Calculated properties

When Cu2S3Si (Cc) is measured, a = 5.29, c = 10.156 Å (low-temperature form, 298 K, on the paper's own axes) and the density is 3.63 g/cm³ (low-temperature). We ran HSE on monoclinic Cu2S3Si and found that its cell parameter a is 6.333 Å, its b lattice parameter is 11.21 Å, its c lattice constant is 6.282 Å, its density is 3.933 g/cm³, its ⟨d_NN⟩ is 2.173 Å and its β (conventional cell) is 107.8 °.
In the lab, TaO2 (P42/mnm) shows a band gap of 0.3 eV (film, spectroscopic ellipsometry). When the (001) surface plane of monoclinic tantalum dioxide [#14] (slab thickness = 7.6 Å) is calculated with HSE, the calculated energy band gap is 0.00 eV.
We ran MS1 on a free-standing 2D crystal of monoclinic SbScSeTe2 [#12] (1L nanosheet) and found that its calculated minimum direct band gap is 1.221 eV.
When Fe4Co2PtNi9 [Pmmm] is calculated with PET-OMat-S (machine-learned potential), the polycrystalline shear modulus in the Voigt-Reuss-Hill approximation is 95.54 GPa, the E_VRH is 237.6 GPa and the ν (Hill average) is 0.243.
We ran GGA-PBEsol on a La_Ba center in orthorhombic barium calcium zinc selenide (BaCaZnSe3) [#63] (1 out of 6) and found that its substitution energy E_sub is 1.00 eV.
When the (11-20) surface plane of hexagonal Sr-Pt-Ga compound SrPtGa [#187] (slab thickness = 8.6 Å) is calculated with GGA-PBEsol, the surface formation energy is 0.93 J/m^2.
We ran EAM (force field) on rhombohedral Ni-Cu-Al compound Ni2CuAl4 [#160] (remark: doubtful: it relaxed to a cell whose proportions differ from the given one's by over 8%) and found that its polycrystalline shear modulus in the Voigt-Reuss-Hill approximation is 32.80 GPa, its E_VRH is 86.95 GPa, its C11 is 127.2 GPa, its C12 is 59.17 GPa, its C13 is 55.89 GPa and its C33 is 152.9 GPa.
When the (100) surface plane of tetragonal La2MgO6Si [#87] (slab thickness = 10.7 Å) is calculated with GGA-PBEsol, the surface formation energy is 1.21 J/m^2.
When the (11-20) surface plane of hexagonal molybdenum dinitride [#187] (slab thickness = 8.7 Å) is calculated with LDA, the E_vac − E_F is 3.59 eV.
We ran r²SCAN on the (100) surface plane of monoclinic Ga-Al compound Ga8Al3 [#12] (slab thickness = 12.8 Å) and found that its E_vac − E_F is 4.42 eV.
When tetragonal niobium iridium gallium antimonide (Nb2Ir2GaSb) [#122] is calculated with r²SCAN (remark: doubtful), the electron effective mass is 0.27 mₑ.
When the (001) surface plane of orthorhombic Sc-Ti-In compound Sc5TiIn6 [#71] (slab thickness = 6.6 Å) is calculated with vdW-DF, the density of electronic states g(E) within roughly 0.2 eV on either side of the Fermi level is 1.104 states/eV per atom, the spin polarisation near the Fermi level is 13.81 % and the maximum spin magnetic moment on a single atom is 1.217 μ_B.
We ran GGA-PBEsol on a Lu_Ca center in orthorhombic calcium zinc oxide (CaZnO2) [#62] (1 out of 8) and found that its substitution energy E_sub is -0.03 eV.
When the (010) surface plane of orthorhombic barium germanide (Ba3Ge4) [#71] (slab thickness = 10.0 Å) is calculated with HISS, the calculated energy band gap is 0.00 eV.
When BaSrCuSi2O7 [P21] is calculated with r²SCAN, the polycrystalline shear modulus in the Voigt-Reuss-Hill approximation is 44.56 GPa, the E_VRH is 115.5 GPa, the maximum spin magnetic moment on a single atom is 0.702 μ_B, the mixing enthalpy with respect to P-421m Ba2CuSi2O7 and P-421m Sr2CuSi2O7 is -0.900 meV atom⁻¹, the ν (Hill average) is 0.296 and the polycrystalline longitudinal sound velocity is 5.945 km/s.
When a V_Rb[0] center (next to 6 S) in triclinic rubidium iron sulfide (Rb4Fe2S5) [#2] (44-atom cell, μ_i = μ_i(pure element)) is calculated with SevenNet-0 (machine-learned potential) (remark: not the ground state; doubtful: it relaxed to a cell whose proportions differ from the given one's by over 8%), the energy of formation is 1.92 eV.
When hexagonal Mg-Ga compound Mg2Ga [#190] is calculated with GGA-PBEsol (remark: doubtful), the density of electronic states g(E) within roughly 0.4 eV on either side of the Fermi level is 0.333 states/eV per atom.
When the (11-20) surface plane of trigonal ordered Mg0.5Cd0.5S0.5Se0.5 [#156] (slab thickness = 6.3 Å) is calculated with HSE12, the calculated minimum direct band gap is 3.692 eV.
When rhombohedral Co-Cu-Sn compound Co2CuSn4 [#166] is calculated with GGA-PBEsol, the C33 is 180.7 GPa, the C44 is 64.55 GPa, the ν (Hill average) is 0.306, the polycrystalline longitudinal sound velocity is 4.533 km/s, the transverse wave speed c_T in a polycrystalline solid is 2.398 km/s and the θ_D^el is 304.1 K.
We ran GGA-PBEsol on tetragonal ordered Hf0.5Zr0.5CoNiZn [#115] and found that its atomic volume is 13.3 A^3/atom.
We ran PBEsol+DMFT on a (001) thin film of Co-Pt compound CoPt (around 7 angstroms thick, outermost platinum swapped out for rhodium) and found that its long-time d-shell moment in the paramagnet (maximum over sites) is 1.196 μ_B, its largest instantaneous d-electron local moment is 1.780 μ_B and its mass enhancement m*/m is 2.611.
We ran r²SCAN on monoclinic ordered Cd0.75Zn0.25Te0.5Se0.5 [#5] and found that its polycrystalline shear modulus in the Voigt-Reuss-Hill approximation is 17.46 GPa, its E_VRH is 46.79 GPa, its largest normal-mode wavenumber at the simulation cell's Brillouin-zone center is 197.9 1/cm, its mixing enthalpy with respect to I-42m Cd3ZnTe4 and I-42m Cd3ZnSe4 is 9.009 meV atom⁻¹, its ν (Hill average) is 0.340 and its polycrystalline longitudinal sound velocity is 3.569 km/s.
We ran GGA-PBEsol on the (11-20) surface plane of hexagonal calcium nitride chloride [#194] (slab thickness = 3.6 Å) and found that its E_vac − E_VBM is 2.73 eV.
When an Al_i[0] center in tetragonal zinc aluminum tin nitride (Zn3Al2Sn3N8) [#81] (32-atom host supercell) is calculated with HSE, the calculated maximum gap around the Fermi energy is 0.745 eV and the calculated E_gap (HOMO-LUMO) is 0.000 eV.